Calculated properties

Within GGA-PBE, titanium trichloride in P6_322 is found to have a cell volume per atom of 22 Å³ per atom. As measured, TiCl3 (R-3) has a volume of 24.04 Å³/atom (diffraction).
Ru2Gd in P6_3/mmc was studied in r²SCAN, where its cell volume per atom equals 18 Å³ per atom.